First-principles data

Q: What does r2SCAN give for Mn3 Nb2 Ti1 (P4/mmm)?
A: The saturation magnetisation μ_0M_s is 0.072 T and the spin polarization at the Fermi level is -51 %.

Q: What does r2SCAN+U give for BaW2O6 (C2/m)?
A: The saturation magnetisation μ_0M_s is 0.17 T.

Task: estimate the r2SCAN+U+rVV10 result for B2 F8 Mn1 (C2/m).
Answer: saturation magnetisation μ_0M_s 0.48 T

Q: What does r2SCAN give for Mn1 P3 Pt7 Sr2 (I4̄m2)?
A: The saturation magnetisation μ_0M_s is 0.25 T and the spin polarization at the Fermi level is 10 %.

Q: What does r2SCAN give for Y3RuN (Cmcm)?
A: The saturation magnetisation μ_0M_s is 0.040 T and the spin polarization at the Fermi level is -37 %.

Task: estimate the r2SCAN result for Cr1 Mn2 Na2 S6 (C2/m).
Answer: saturation magnetisation μ_0M_s 0.55 T and spin polarization at the Fermi level 100 %

Q: What does r2SCAN+rVV10 give for Ag3 Br8 Hf1 (C222)?
A: The saturation magnetisation μ_0M_s is 0.011 T and the spin polarization at the Fermi level is -37 %.

Q: What does r2SCAN give for Co1 Rh1 Ti2 (Fm3̄m)?
A: The saturation magnetisation μ_0M_s is 0.34 T and the spin polarization at the Fermi level is 57 %.

Q: What does r2SCAN give for As1 Fe1 Ni14 (P4/mmm)?
A: The saturation magnetisation μ_0M_s is 0.82 T and the spin polarization at the Fermi level is -71 %.

Q: What does r2SCAN give for Cs2RbFe(CN)6 (P21/c)?
A: The saturation magnetisation μ_0M_s is 0.032 T.

Q: What does r2SCAN give for La4 Ni3 Ru1 Si4 (P4̄m2)?
A: The saturation magnetisation μ_0M_s is 0.023 T and the spin polarization at the Fermi level is 19 %.

Q: What does r2SCAN+U give for Cr1 Cs1 O6 Pu1 (Imma)?
A: The saturation magnetisation μ_0M_s is 0.25 T and the spin polarization at the Fermi level is 100 %.

Q: What does r2SCAN+rVV10 give for Ba3 Ce1 Mn1 S6 (R3̄c)?
A: The saturation magnetisation μ_0M_s is 0.20 T.

Q: What does r2SCAN+rVV10 give for Rb2Cr2TiSe6 (C2/m)?
A: The saturation magnetisation μ_0M_s is 0.25 T.

Q: What does r2SCAN+U give for BaCaMoF7 (P21/c)?
A: The saturation magnetisation μ_0M_s is 0.23 T.

Task: estimate the r2SCAN result for TaFeRu2 (Fm-3m).
Answer: saturation magnetisation μ_0M_s 0.95 T and spin polarization at the Fermi level -18 %

Task: estimate the r2SCAN result for Mn7 Ti5 (P3̄m1).
Answer: saturation magnetisation μ_0M_s 0.51 T and spin polarization at the Fermi level 6 %

Task: estimate the r2SCAN result for C3 Cr2 Mo4 Zn3 (C2/c).
Answer: saturation magnetisation μ_0M_s 0.28 T and spin polarization at the Fermi level -19 %

Q: What does r2SCAN+rVV10 give for Cs2 K1 Pa3 S8 (Cm)?
A: The saturation magnetisation μ_0M_s is 0.049 T and the spin polarization at the Fermi level is 100 %.

Q: What does r2SCAN give for Mn2 Ru4 Y3 (P1̄)?
A: The saturation magnetisation μ_0M_s is 0.15 T and the spin polarization at the Fermi level is -13 %.

Q: What does r2SCAN give for Hf1 Pd6 Ti5 (Cmmm)?
A: The saturation magnetisation μ_0M_s is 0.020 T and the spin polarization at the Fermi level is 1 %.

Q: What does r2SCAN+rVV10 give for Al1 Br6 Cu2 (Ibam)?
A: The saturation magnetisation μ_0M_s is 0.045 T and the spin polarization at the Fermi level is -100 %.

Task: estimate the r2SCAN+U result for Cd1 Mn1 O6 Pu1 (P3̄1c).
Answer: saturation magnetisation μ_0M_s 0.51 T

Task: estimate the r2SCAN result for Co1 La4 Pd1 (C2/c).
Answer: saturation magnetisation μ_0M_s 0.015 T and spin polarization at the Fermi level 2 %

Q: What does r2SCAN+U give for Cs1 F6 Na1 Np1 (P3̄1c)?
A: The saturation magnetisation μ_0M_s is 0.17 T.

Task: estimate the r2SCAN result for ordered Ba₀.₅Sr₀.₅ (P6̄m2).
Answer: saturation magnetisation μ_0M_s 0.004 T

Q: What does r2SCAN+U give for Am1 O5 V2 (Pmmn)?
A: The saturation magnetisation μ_0M_s is 1.01 T.

Q: What does r2SCAN+rVV10 give for Sr6Bi2PSe (P21/c)?
A: The saturation magnetisation μ_0M_s is 0.031 T and the spin polarization at the Fermi level is 91 %.

Task: estimate the r2SCAN result for Ca1 Li2 Pa1 S4 (I4̄m2).
Answer: saturation magnetisation μ_0M_s 0.068 T

Q: What does r2SCAN give for Al1 Co1 Pt6 (P4/mmm)?
A: The saturation magnetisation μ_0M_s is 0.35 T and the spin polarization at the Fermi level is 3 %.

Q: What does r2SCAN give for Rb2CoRh2S4 (Fmmm)?
A: The saturation magnetisation μ_0M_s is 0.17 T.

Experiment gives Ni0.5Mn0.5Al (alloy, Pm-3m) a saturation moment per atom of 0.385 μB (4 K, vibrating sample magnetometry).
Q: What does r2SCAN give for MnNiAl2 (P4/mmm)?
A: The saturation magnetisation μ_0M_s is 0.65 T and the spin polarization at the Fermi level is 7 %.